DFT results

We ran DFT-r2SCAN on Mo12As3P [Fm-3] and found that its near-Fermi-level density of states (DOS, window half-width ≈ 0.4 eV) is 0.602 states/eV per atom.

We ran r2SCAN+rVV10 on Mn4FeRu3Ni4Ga4 [P-43m, no. 215] (uniaxial [111] strain of +1.5%, laterally clamped) and found that its near-Fermi-level density of states (DOS, window half-width ≈ 0.4 eV) is 0.532 states/eV per atom, its spin polarisation in the vicinity of the Fermi level is 59.34 % and its largest local magnetic moment (spin contribution) is 3.466 μB.

When VAu4 [C2/m, no. 12] is calculated with DFT-PBEsol, the near-Fermi-level density of states (DOS, window half-width ≈ 0.4 eV) is 0.763 states/eV per atom and the largest local magnetic moment (spin contribution) is 2.022 μB. As measured, VAu4 (I4/m) has an ordered moment of 1 μB (for V, pulsed-field magnetization).

We ran DFT-r2SCAN on La4OsRhFe2Si8 [Cm, no. 8] (biaxial ε∥ = +0.5%, (001) plane) and found that its near-Fermi-level density of states (DOS, window half-width ≈ 0.4 eV) is 0.463 states/eV per atom, its E_strained − E_unstrained is 0.676 meV/atom and its mean in-plane stress σ∥ (positive = tensile) is 1.219 GPa.

We ran revTPSS on Ag3CuBr8 [R-3m, no. 166] (under an applied pressure of 2 GPa) and found that its near-Fermi-level density of states (DOS, window half-width ≈ 0.4 eV) is 0.797 states/eV per atom.

When Mo4VSTe9 [Cm, no. 8] is calculated with HISS, the near-Fermi-level density of states (DOS, window half-width ≈ 0.4 eV) is 0.188 states/eV per atom.

We ran DFT-PBEsol on IrCo3Ni [Imm2] and found that its near-Fermi-level density of states (DOS, window half-width ≈ 0.4 eV) is 1.323 states/eV per atom and its largest local magnetic moment (spin contribution) is 1.617 μB.

When NbSi7C8 [P3m1] is calculated with DFT-PBEsol, the near-Fermi-level density of states (DOS, window half-width ≈ 0.4 eV) is 0.128 states/eV per atom.

We ran DFT-PBEsol on Pt4NiGa [Cmmm, no. 65] (ferromagnetic (110) sheets with alternating magnetization) and found that its near-Fermi-level density of states (DOS, window half-width ≈ 0.4 eV) is 0.881 states/eV per atom, its largest local magnetic moment (spin contribution) is 0.203 μB and its relative energy E_rel (FM-initialized state taken as zero) is 7.26 meV per Ni atom.

We ran DFT-PBEsol on CoNiV4Se8 [P-1] (at 15 GPa) and found that its near-Fermi-level density of states (DOS, window half-width ≈ 0.4 eV) is 0.625 states/eV per atom.

When SnCo2SeS2 [C2/m] is calculated with r2SCAN-L, the near-Fermi-level density of states (DOS, window half-width ≈ 0.4 eV) is 0.575 states/eV per atom.

We ran DFT (LDA) on Cd2SSe [Fddd] and found that its near-Fermi-level density of states (DOS, window half-width ≈ 0.4 eV) is 0.301 states/eV per atom.

We ran SOGGA11 on CrAgNi2 [F222, no. 22] and found that its near-Fermi-level density of states (DOS, window half-width ≈ 0.4 eV) is 1.069 states/eV per atom and its largest local magnetic moment (spin contribution) is 2.524 μB.

We ran r2SCAN+D3(BJ) on ordered Nb0.5Ta0.5S1.75Te0.25 [Pm, no. 6] and found that its near-Fermi-level density of states (DOS, window half-width ≈ 0.4 eV) is 0.600 states/eV per atom, its arithmetic mean of the Voigt and Reuss shear moduli is 23.97 GPa, its Young's modulus E in the Hill approximation is 61.46 GPa and its ν_VRH is 0.282.

We ran TM on Mg4Hg2STe5 [P3m1, no. 156] (under an applied pressure of 3 GPa) and found that its near-Fermi-level density of states (DOS, window half-width ≈ 0.4 eV) is 0.261 states/eV per atom.

We ran WC on MnPd2 [Fmmm, no. 69] and found that its near-Fermi-level density of states (DOS, window half-width ≈ 0.4 eV) is 0.599 states/eV per atom and its largest local magnetic moment (spin contribution) is 3.614 μB. Measurements on MnPd2 (orthorhombic, Pnma) find an ordered moment of 4 μB (powder, for Mn, sample with 32 at% Mn, neutron diffraction).

When V3WCo4Ge4 [Pm, no. 6] is calculated with DFT-PBEsol, the near-Fermi-level density of states (DOS, window half-width ≈ 0.4 eV) is 0.885 states/eV per atom.

When NbCo2 [P63/mmc] (+0.8% biaxial strain in the (0001) plane) is calculated with HISS, the near-Fermi-level density of states (DOS, window half-width ≈ 0.4 eV) is 0.377 states/eV per atom, the spin polarisation in the vicinity of the Fermi level is 11.01 % and the largest local magnetic moment (spin contribution) is 2.115 μB.

We ran DFT-PBEsol on Ti4GeN2 [Cmcm, no. 63] (uniaxial strain ∥ [100]: +3%) and found that its near-Fermi-level density of states (DOS, window half-width ≈ 0.4 eV) is 0.469 states/eV per atom.

We ran DFT-r2SCAN on Sc3Fe2Co6Ni [R-3m, no. 166] and found that its near-Fermi-level density of states (DOS, window half-width ≈ 0.4 eV) is 0.926 states/eV per atom, its spin polarisation in the vicinity of the Fermi level is -60.15 % and its largest local magnetic moment (spin contribution) is 2.730 μB.

When ordered MoVS1.5Te2.5 [P3m1, no. 156] is calculated with r2SCAN+rVV10, the near-Fermi-level density of states (DOS, window half-width ≈ 0.4 eV) is 0.230 states/eV per atom, the spin polarisation in the vicinity of the Fermi level is 2.45 % and the largest local magnetic moment (spin contribution) is 1.121 μB.

When W3VS6Se2 [P3m1] (at 4 GPa) is calculated with r2SCAN+D3(BJ), the near-Fermi-level density of states (DOS, window half-width ≈ 0.4 eV) is 0.093 states/eV per atom, the spin polarisation in the vicinity of the Fermi level is -49.07 % and the largest local magnetic moment (spin contribution) is 0.821 μB.

We ran DFT (LDA) on RuCoNiAl3 [P-3m1, no. 164] (P-3m1 ordering, 100% unlike pairs) and found that its near-Fermi-level density of states (DOS, window half-width ≈ 0.4 eV) is 0.434 states/eV per atom.

When Mn2AlSi [I4/mmm] (no spin) is calculated with r2SCAN-L, the near-Fermi-level density of states (DOS, window half-width ≈ 0.4 eV) is 1.482 states/eV per atom.